Simulation summary

When HfCoNiGa [Imm2] is calculated with LDA, the DOS within ~0.4 eV of E_F is 0.800 states/eV per atom. When Al3Ga2As5 [R3m] is calculated with PBEsol, the volume is 22.8 A^3/atom. We ran PBEsol on V4Rh [C2/m] (remark: without LO-TO splitting) and found that its maximum zone-center phonon frequency (no LO-TO splitting) is 302 1/cm. When TiGeO4 [Pmc2_1] is calculated with r²SCAN, the lattice constant a is 3.656 Å, the cell length b is 8.544 Å, the unit-cell edge length c is 4.856 Å, the density is 4.040 g/cm3 and the average nearest-neighbour interatomic distance is 1.814 Å. When InAl2NAs2 [Imm2] is calculated with BLYP, the DOS within ~0.2 eV of E_F is 0.019 states/eV per atom. We ran MACE-MPA-0 (machine-learned potential) on Sr2Al3Sn [R-3m] (remark: without LO-TO splitting) and found that its maximum zone-center phonon frequency (no LO-TO splitting) is 203 1/cm. As measured, unstrained Ga2O3 (C2/m) has a volume of 10.44 Å³/atom (273 K, diffraction). We ran PBEsol on beta-Ga2O3 [C2/m] (+1% uniaxial strain along [010]) and found that its volume is 10.6 A^3/atom. We ran r²SCAN on CsCl-type NiAl (shear strain of +6.75% between the [001] and [110] directions) (remark: without LO-TO splitting) and found that its maximum zone-center phonon frequency (no LO-TO splitting) is 358 1/cm. We ran PBEsol on ordered GaP0.4As0.2Sb0.4 [I-4m2] (remark: doubtful: the gap is so narrow that the bands may be inverted) and found that its direction-averaged hole mass m_h (harmonic mean) is 0.071 m_e. When ordered Ga0.5Al0.5P0.5Sb0.5 [Pmm2] is calculated with MS2, the direction-averaged hole mass m_h (harmonic mean) is 0.194 m_e. We ran DD-r2SCANH on orthorhombic InVO4 (-0.8% uniaxial strain parallel to [100]) and found that its computed lowest direct band-gap energy E_dir is 5.904 eV. When CrNi2Ag [P4/mmm] is calculated with PBEsol, the volume is 12.1 A^3/atom. We ran r²SCAN on AgCd2InS4 [I-42m] ((001) in-plane biaxial strain of -4.5%) and found that its softest optical mode frequency at q = 0 (negative if unstable) is 36.93 1/cm. When CoPtCu10 [C2/m] is calculated with PET-OMat-S (machine-learned potential), the volume is 12.1 A^3/atom. In the lab, unstrained NaBr (NaCl structure, Fm-3m) shows a band gap of 7.5 eV. When rock-salt NaBr [Fm-3m] (+2% uniaxial strain along [110], other dimensions held) is calculated with GW (G0W0 from PBE), the computed lowest direct band-gap energy E_dir is 6.654 eV. We ran PBEsol on IrPd3Al4 [P4/mmm] and found that its softest optical mode frequency at q = 0 (negative if unstable) is 70.28 1/cm, its phonon-limited in-plane resistivity ρ_ab at room temperature is 11.82 uOhm cm, its c-axis electron-phonon resistivity at room temperature is 12.24 uOhm cm, its λ is 0.438 and its mean free path of electrons at room temperature is 13.22 nm. We ran r²SCAN on cubic Ni4N and found that its ΔE_f is 0.09 eV per atom. We ran r²SCAN on BaGa3Si [I4mm] and found that its phonon-limited in-plane resistivity ρ_ab at room temperature is 10.16 uOhm cm, its c-axis electron-phonon resistivity at room temperature is 72.12 uOhm cm, its λ is 0.255 and its mean free path of electrons at room temperature is 17.01 nm. In experiments on unstrained Nb2O5 (C2/m), the volume is 14.64 Å³/atom (diffraction). When Nb2O5 [C2/m] (+3% uniaxial strain parallel to [001]) is calculated with r2SCAN+D3(BJ), the volume is 17.1 A^3/atom. When Ga2Al5Sb7 [R3m] is calculated with PET-OMat-S+D3(BJ) (machine-learned potential), the volume is 29.0 A^3/atom. We ran SevenNet-l3i5 (machine-learned potential) on TlAlPAs [R3m] and found that its K_0 is 54 GPa. When ordered MgScMo0.5W0.5O4 [C2/m] is calculated with PET-OMat-S (machine-learned potential) (remark: not the ground state; doubtful: it relaxed to a cell whose proportions differ from the given one's by over 8%), the volume is 12.5 A^3/atom. We ran r2SCAN+D4 on ordered Ba0.5Sr0.5TeO3 [R-3] and found that its ε_s is 10.3. We ran r2SCAN+SOC on Pd5In [P-6m2] (same cell size and shape as Ag5In) and found that its DOS within ~0.2 eV of E_F is 1.549 states/eV per atom.